Simulation summary

Crystal, Space group, Case, Functional, Remark, Result, observed
AlC4CdGe2Mo8, Imm2, -, r2SCAN meta-GGA, -, volume 13.6 Å³/atom, -
Mg2RuGa3 intermetallic, R-3m, "aluminum on the gallium site, 1/12 substitution", r2SCAN meta-GGA, -, substitution energy -0.12 eV, -
CaCo4Sn6 intermetallic, I-42m, -, PET-OMat-S (machine-learned potential), -, elastic constant C44 57.18 GPa; Poisson's ratio (Hill average) 0.275; longitudinal speed of sound in a polycrystal 4.606 km/s; transverse speed of sound in a polycrystal 2.565 km/s; elastic Debye temperature 316.9 K, -
Al2As3B3Sb2, C2, "germanium on the aluminum site (site 2 of 2), 1/10 substitution", DFT (PBEsol), doubtful: it relaxed to a cell whose proportions differ from the given one's by over 8%, density of states within about 0.4 eV of the Fermi level 0.218 states/eV per atom, -
copper niobium selenide CuNb2Se6, C2/m, -, r²SCAN+D3(BJ), -, lattice constant a 12.60 Å; lattice constant b 3.386 Å; lattice constant c 10.49 Å; density 6.087 g/cm³; mean distance to the nearest neighbour 2.486 Å; β of the conventional cell 118.1 °, -
AgSSeY, R-3m, "phosphorus on the sulfur site, 1/8 substitution", r2SCAN meta-GGA, -, lattice constant a 4.398 Å; lattice constant c 33.80 Å; mean distance from the doped site to its 4 nearest neighbours 2.686 Å; change in volume per atom 1.047 %, -
Sc2RhPd intermetallic, P4/mmm, "(110) face, d_slab = 4.5 Å", HSE06 hybrid DFT, -, work function 3.51 eV, -
Al3As2Sb, P63mc, "neutral missing antimony atom, simulation box of 48 atoms", HSE06 hybrid DFT, doubtful, net spin moment of the cell 0.500 μB; largest spin moment on one atom 0.041 μB, -
barium iridium phosphide BaIrP, Cmce, "(001) face, d_slab = 3.8 Å", HSE06 hybrid DFT, -, calculated band gap 1.06 eV, -
distrontium stannate, P42/ncm, "potassium on the strontium site, 1/8 substitution", HSEsol, -, calculated widest gap near the Fermi level 3.978 eV; calculated gap between filled and empty levels 0.032 eV; net spin moment of the cell 1 μB; largest spin moment on one atom 0.359 μB, "undoped Sr2SnO4 (Cmce): optical gap = 4.6 eV (roughly, at an unstated temperature, by optical absorption)"
potassium lanthanum titanium oxide KLaTi2O6, Imm2, "phosphorus on the oxygen site (site 2 of 3), 1/24 substitution", r2SCAN meta-GGA, -, lattice constant a 5.523 Å; lattice constant b 8.077 Å; lattice constant c 5.569 Å; mean distance from the doped site to its 2 nearest neighbours 2.323 Å; change in volume per atom 4.382 %, -
As2In3P, P63mc, "neutral missing arsenic atom (site 1 of 2), 36-atom cell, μ_i = μ_i(pure element)", r2SCAN meta-GGA, -, defect formation energy 2.74 eV, -
HfO8SiTi2, Imm2, "(100) face, d_slab = 9.6 Å", SevenNet-0 (machine-learned potential), -, surface energy 0.64 J/m2, -
beryllium mercury sulfide BeHgS2, R3m, -, HSE06 hybrid DFT, -, lattice constant a 3.759 Å; lattice constant c 19.22 Å; density 5.798 g/cm³; mean distance to the nearest neighbour 2.202 Å; shortest distance between two atoms 2.041 Å, -
iridium germanide IrGe4, Ccce, "(001) face, d_slab = 5.7 Å", optB88-vdW, doubtful: it includes the strain energy of another functional's geometry, surface energy 1.00 J/m2, -
titanium gallium arsenide Ti10Ga3As3, P-62m, -, r2SCAN meta-GGA, -, lattice constant a 7.544 Å; lattice constant c 5.191 Å, -
W2Ir5Pt intermetallic, Amm2, "rhodium on the iridium site (site 2 of 3), 1/20 substitution", AM05, -, density of states within about 0.4 eV of the Fermi level 0.680 states/eV per atom, -
Rb2Pt4SeS5, Cm, -, r2SCAN meta-GGA, doubtful: two programs disagree under PBEsol, hole mass (harmonic mean over directions) 1.272 m_e, -
CaMgZn2Al2 intermetallic, P-3m1, "mercury on the zinc site, 1/12 substitution", HSE06 hybrid DFT, -, density of states within about 0.4 eV of the Fermi level 0.318 states/eV per atom, -
Y4Ru2Ag intermetallic, -, "(0001)-oriented film, thickness ≈ 8 Å, indices referred to the ordered cell, Gd substituted for the outermost Y", HSE06 hybrid DFT, -, density of states within about 0.2 eV of the Fermi level 0.439 states/eV per atom; spin polarisation near the Fermi level 31.68 %; largest spin moment on one atom 7.176 μB, -
HgHI, P1, -, r²SCAN+D3(BJ), -, calculated smallest direct gap 2.088 eV, -
MgY2N, P63/mmc, -, r2SCAN meta-GGA, -, lattice constant a 3.492 Å; lattice constant c 16.79 Å, -
hafnium zirconium tantalum nitride Hf3Zr2TaN6, P3m1, "phosphorus on the nitrogen site (site 1 of 6), 16.7% P substitution", HSE12, -, density of states within about 0.4 eV of the Fermi level 0.210 states/eV per atom, -
ordered NbSe1.5Te0.5, P-6m2, "neutral missing tellurium atom, 36-atom cell, μ_i = μ_i(pure element)", PET-OMAD-S (machine-learned potential), doubtful: it includes the strain energy of another functional's geometry, defect formation energy 1.37 eV, -